Simulation summary

OsO$_{2}$F$_{4}$ (#169), +0.5% biaxial strain in the (0001) plane | HSE06+D3(BJ) | calculated smallest direct gap 3.858 eV
TaNb$_{3}$AsP$_{3}$ (#8), -4.5% biaxial strain in the (001) plane | r²SCAN | volume 15.4 Å³ per atom
Mg2LaAs2 (P-3m1), +4.5% biaxial strain in the (0001) plane | PET-MAD-S 1.6 (machine-learned potential) | energy relative to the unstrained cell 30.70 meV/atom | mean in-plane stress, positive in tension 4.242 GPa
MgCd$_{2}$Hg$_{2}$S$_{5}$ (#160), at 6 GPa | GGA-PBEsol | hole mass (harmonic mean over directions) 0.220 m_e
changchengite (IrBiS), -3.6% uniaxial strain along [001] | GGA-PBEsol | energy relative to the unstrained cell 19.85 meV/atom | uniaxial stress, positive in tension -9.217 GPa
LaCoAs (I41md) | HSE | bulk modulus 105 GPa
YScInN$_{3}$ (#44) | GGA-PBEsol | lattice constant a 3.310 Å | lattice constant b 4.694 Å | lattice constant c 9.823 Å | density 6.325 g/cm³ | mean distance to the nearest neighbour 2.286 Å | shortest distance from Sc to its first shell of neighbours 2.245 Å
In5C3N (P63mc) | revPBE0 | calculated smallest direct gap 0.361 eV
CsH (#221), +2% biaxial strain in the (111) plane | GGA-PBEsol | volume 26.6 Å³ per atom; vs measured: unstrained CsH (Fm-3m): volume 32.40 Å³/atom (diffraction)
CsGaTe$_{2}$ (#40) | r²SCAN | volume 46.7 Å³ per atom; vs measured: CsGaTe2 (C2/c): volume 38.40 Å³/atom (diffraction)
Ni$_{4}$Cd$_{3}$Al (#139) | vdW-DF-cx | density of states within about 0.2 eV of the Fermi level 0.593 states/eV per atom
AgCuAl$_{2}$S$_{4}$ (#121) | GGA-PBEsol | volume 19.3 Å³ per atom
Ta3Ir4Ag (P4/mmm) | MACE-MPA-0 (machine-learned potential) | volume 16.3 Å³ per atom
Pb$_{2}$SnZnS$_{4}$ (#6), at 8 GPa | LDA | electron effective mass 0.36 electron masses
BaHfAs$_{2}$ (#194) | SevenNet-l3i5 (machine-learned potential) | bulk modulus 69 GPa
Ti$_{2}$FeAuCo$_{2}$Al$_{2}$ (#115) | GGA-PBEsol (remark: not the ground state) | volume 13.0 Å³ per atom
CrPd$_{5}$Cu$_{2}$ (#139), on the lattice of CrNi5Cu2 | GGA-PBEsol | density of states within about 0.2 eV of the Fermi level 0.698 states/eV per atom | spin polarisation near the Fermi level 27.90 % | shear modulus (Hill average) 176.5 GPa | Young's modulus (Hill average) 479.8 GPa | elastic constant C11 719.2 GPa | elastic constant C12 510.2 GPa
Rb$_{2}$Ag$_{2}$TiSe$_{4}$ (#21) | GGA-PBEsol | formation energy -0.91 eV per atom
Ag2CdZn3Ga2S8 (P1), +3% uniaxial strain along [010] | HSE | calculated smallest direct gap 2.636 eV
CsAlSe2 (C2/c) | SOGGA | volume 32.8 Å³ per atom
TiCrIrZn (F-43m) | PET-OMat-S (machine-learned potential) | lowest optical phonon at the zone centre (negative if imaginary) 168.8 cm⁻¹
Ti$_{2}$ZrC (#194), on the lattice of Ti2AlC | r²SCAN | density of states within about 0.2 eV of the Fermi level 0.570 states/eV per atom
FeMg$_{6}$Ge$_{2}$ (#189), -4.5% biaxial strain in the (11-20) plane, other dimensions held | HSE03 | magnetic moment 0.29 μB per atom
Hf$_{2}$SnV$_{2}$Se$_{10}$ (#164) | LDA | density of states within about 0.4 eV of the Fermi level 0.461 states/eV per atom | spin polarisation near the Fermi level 58.41 % | largest spin moment on one atom 1.203 μB
Cd$_{4}$STe$_{3}$ (#156) | GGA-PBEsol | shear modulus (Hill average) 13.74 GPa | Young's modulus (Hill average) 37.36 GPa | elastic constant C11 63.03 GPa | elastic constant C12 36.34 GPa | elastic constant C13 31.48 GPa
VHg (P21/m) | GGA-PBEsol | density 12.14 g/cm³ | mean distance to the nearest neighbour 2.603 Å | lattice constant a 2.891 Å | lattice constant b 2.852 Å | lattice constant c 8.351 Å | β of the conventional cell 90.88 °
Ag$_{2}$SnSbSe$_{4}$ (#10), -2.4% biaxial strain in the (001) plane | r2SCAN+D3(BJ) | density of states within about 0.2 eV of the Fermi level 0.196 states/eV per atom
Hg$_{2}$SeTe (#59) | SevenNet-l3i5 (machine-learned potential) | formation energy -0.05 eV per atom
BaSiO$_{3}$ (#19), -3.6% biaxial strain in the (100) plane | r²SCAN | electron effective mass 0.43 electron masses
In (#166) | rev-vdW-DF2 | density of states within about 0.2 eV of the Fermi level 0.492 states/eV per atom | mean Fermi velocity 11.48 10⁵ m/s
GeClI (#62) | optB88-vdW | volume 29.3 Å³ per atom
RuO$_{4}$ (#121) | rev-vdW-DF2 | volume 15.7 Å³ per atom